DFT results

| crystal | symmetry | system | functional | remark | result | measured |
|---|---|---|---|---|---|---|
| Sb2STe2 | #2 | - | r²SCAN+D3(BJ) | - | unit cell dimension a 4.154 angstrom; b-axis lattice constant 7.131 angstrom; cell parameter along the c axis 10.30 angstrom | - |
| RhCo3Sb12 | #148 | lead on the antimony site (next to 1 Co, 1 Rh and 2 Sb), 1 of 24 replaced | r2SCAN | - | unit cell dimension a 12.97 angstrom; cell parameter along the c axis 7.890 angstrom; avg. dopant–NN distance (4 neighbors) 2.828 angstrom; relative variation of the volume per atom 0.624 % | - |
| ordered WS0.5Se0.5Te | #156 | chlorine on the sulfur site, 1 of 4 replaced | r²SCAN+D3(BJ) | - | unit cell dimension a 3.393 angstrom; cell parameter along the c axis 13.45 angstrom; avg. dopant–NN distance (3 neighbors) 2.558 angstrom; relative variation of the volume per atom 1.101 % | - |
| lead tetroxide | #55 | germanium on the lead site (site 2 of 2), 1 of 12 replaced | r2SCAN | - | unit cell dimension a 6.997 angstrom; b-axis lattice constant 9.928 angstrom; cell parameter along the c axis 3.431 angstrom; avg. dopant–NN distance (6 neighbors) 2.459 angstrom; relative variation of the volume per atom -0.109 % | - |
| ordered TaW1.5Mo1.5 | #25 | titanium on the molybdenum site (next to 4 Mo, 2 Ta and 2 W), 1 of 12 replaced | r2SCAN | - | unit cell dimension a 3.192 angstrom; b-axis lattice constant 4.500 angstrom; cell parameter along the c axis 9.042 angstrom; avg. dopant–NN distance (8 neighbors) 2.756 angstrom; relative variation of the volume per atom -0.046 % | - |
| zirconium orthogermanate | #88 | - | PBEsol | - | unit cell dimension a 4.867 angstrom; cell parameter along the c axis 10.54 angstrom | a = 4.87, c = 10.57 Å (scheelite type) |
| CsKNiC4N4 | C2/c | - | r2SCAN | - | unit cell dimension a 10.10 angstrom; b-axis lattice constant 13.86 angstrom; cell parameter along the c axis 7.393 angstrom | - |
| ordered Sn0.0625Ge0.75Si0.1875 | #6 | boron on the germanium site (site 9 of 12), 1 of 24 replaced | r2SCAN | - | unit cell dimension a 6.918 angstrom; b-axis lattice constant 3.942 angstrom; cell parameter along the c axis 13.23 angstrom; avg. dopant–NN distance (4 neighbors) 2.146 angstrom; relative variation of the volume per atom -3.135 % | - |
| manganese mononitride | #225 | - | PBEsol | not the ground state | unit cell dimension a 4.039 angstrom | - |
| Hf4C2SbAs | #187 | titanium on the hafnium site (site 1 of 2), 1 of 16 replaced | r2SCAN | - | unit cell dimension a 3.404 angstrom; cell parameter along the c axis 13.09 angstrom; avg. dopant–NN distance (3 neighbors) 2.265 angstrom; relative variation of the volume per atom -0.873 % | - |
| Ti3PtSi4 | #6 | tantalum on the titanium site (site 3 of 3), 1 of 12 replaced | r2SCAN | - | unit cell dimension a 4.908 angstrom; b-axis lattice constant 3.716 angstrom; cell parameter along the c axis 6.482 angstrom; avg. dopant–NN distance (7 neighbors) 2.654 angstrom; relative variation of the volume per atom 0.326 % | - |
| thallium trichlorostannate | #2 | indium on the tin site, 1 of 6 replaced | rVV10 | - | unit cell dimension a 4.221 angstrom; b-axis lattice constant 8.343 angstrom; cell parameter along the c axis 8.685 angstrom; avg. dopant–NN distance (5 neighbors) 2.748 angstrom; relative variation of the volume per atom -0.308 % | - |
| Ruddlesden-Popper Ba2SnO4 | I4/mmm | Ir substituting for Sn, 1 in 5 | r2SCAN | - | unit cell dimension a 4.145 angstrom; cell parameter along the c axis 13.26 angstrom; avg. dopant–NN distance (6 neighbors) 2.039 angstrom; relative variation of the volume per atom -1.036 % | - |
| monoclinic digallium trisulfide | - | - | r2SCAN | - | unit cell dimension a 11.24 angstrom; b-axis lattice constant 6.449 angstrom; cell parameter along the c axis 7.056 angstrom | a = 11.121, b = 6.409, c = 7.012 Å (powder, synchrotron X-ray diffraction, on the paper's own axes) |
| MoPd6Al | #123 | lead on the aluminum site, 1 of 4 replaced | PBEsol | - | unit cell dimension a 3.875 angstrom; cell parameter along the c axis 7.833 angstrom; avg. dopant–NN distance (12 neighbors) 2.831 angstrom; relative variation of the volume per atom 1.965 % | - |
| KZn4P3 | R-3m | Ga substituting for Zn (4-fold site), 1 in 16 | r2SCAN | - | unit cell dimension a 4.032 angstrom; cell parameter along the c axis 34.17 angstrom; avg. dopant–NN distance (4 neighbors) 2.466 angstrom; relative variation of the volume per atom 0.646 % | - |
| MnAu5Cu2 | #55 | - | r2SCAN | - | unit cell dimension a 5.622 angstrom; b-axis lattice constant 11.27 angstrom; cell parameter along the c axis 3.997 angstrom | - |
| Zr2IrPtGaAl | #38 | - | r2SCAN | - | unit cell dimension a 6.164 angstrom; b-axis lattice constant 4.400 angstrom; cell parameter along the c axis 7.622 angstrom; calculated density 10.71 g/cm3; mean nearest-neighbour (NN) spacing 2.679 angstrom; average bond length from Pt to its 11 closest atoms 2.883 angstrom | - |
| Au4In3Sb3 | P3m1 | Cd substituting for Au (site 3 of 4), 25% Cd | r2SCAN | - | unit cell dimension a 4.607 angstrom; cell parameter along the c axis 13.64 angstrom; avg. dopant–NN distance (8 neighbors) 3.014 angstrom; relative variation of the volume per atom 3.563 % | - |
| orthorhombic iron tetraboride | - | - | PBEsol | - | unit cell dimension a 4.470 angstrom; b-axis lattice constant 5.265 angstrom; cell parameter along the c axis 2.990 angstrom | a = 4.579, b = 5.298, c = 2.999 Å (orthorhombic Pnnm, single crystal X-ray diffraction, on the paper's own axes) |
| WMo2Cr | #99 | rhenium on the tungsten site, 1 of 8 replaced | r2SCAN | - | unit cell dimension a 3.084 angstrom; cell parameter along the c axis 6.167 angstrom; avg. dopant–NN distance (14 neighbors) 2.842 angstrom; relative variation of the volume per atom -0.225 % | - |
| Y2CuZnAs2O2 | #115 | aluminum on the zinc site, 1 of 4 replaced | r2SCAN | - | unit cell dimension a 3.873 angstrom; cell parameter along the c axis 8.962 angstrom; avg. dopant–NN distance (8 neighbors) 2.624 angstrom; relative variation of the volume per atom 0.047 % | - |
| B1 scandium monoselenide | - | aluminum on the scandium site, 1 of 16 replaced | r2SCAN | - | unit cell dimension a 5.472 angstrom; avg. dopant–NN distance (6 neighbors) 2.665 angstrom; relative variation of the volume per atom 0.122 % | - |
| Sc4IrCo2 | #166 | - | r2SCAN | - | unit cell dimension a 4.426 angstrom; cell parameter along the c axis 21.44 angstrom | - |
| ordered Hf0.6Zr0.4Se1.4Te0.6 | #156 | sulfur on the selenium site (site 6 of 7), 1 of 21 replaced | r²SCAN+D3(BJ) | - | unit cell dimension a 3.819 angstrom; cell parameter along the c axis 31.93 angstrom; avg. dopant–NN distance (3 neighbors) 2.532 angstrom; relative variation of the volume per atom -0.340 % | - |
| A15 Nb3Si | #223 | palladium on the niobium site, 1 of 24 replaced | r2SCAN | - | unit cell dimension a 5.088 angstrom; avg. dopant–NN distance (14 neighbors) 2.976 angstrom; relative variation of the volume per atom -0.583 % | - |
| calcium metagermanate perovskite | #62 | arsenic on the germanium site, 1 of 8 replaced | r2SCAN | - | unit cell dimension a 5.316 angstrom; b-axis lattice constant 7.483 angstrom; cell parameter along the c axis 5.284 angstrom; avg. dopant–NN distance (6 neighbors) 1.908 angstrom; relative variation of the volume per atom 1.501 % | - |
| selenious anhydride | #26 | gallium on the selenium site (site 2 of 2), 1 of 8 replaced | rVV10 | - | unit cell dimension a 5.279 angstrom; b-axis lattice constant 4.745 angstrom; cell parameter along the c axis 6.782 angstrom; avg. dopant–NN distance (3 neighbors) 1.907 angstrom; relative variation of the volume per atom -3.578 % | - |
| Sc2Pd2Sn | #127 | - | r2SCAN | - | unit cell dimension a 7.471 angstrom; cell parameter along the c axis 3.401 angstrom | - |
| SbTe | #164 | - | r²SCAN+rVV10 | - | unit cell dimension a 4.307 angstrom; cell parameter along the c axis 24.23 angstrom | a = 4.26, c = 23.9 Å (BiSe type) |
| Rb2ScInCl6 | #148 | - | HSE06 | - | unit cell dimension a 7.910 angstrom; cell parameter along the c axis 18.19 angstrom | - |
| SrZn3Ga2 | P6/mmm | - | r2SCAN | - | unit cell dimension a 5.674 angstrom; cell parameter along the c axis 4.132 angstrom | - |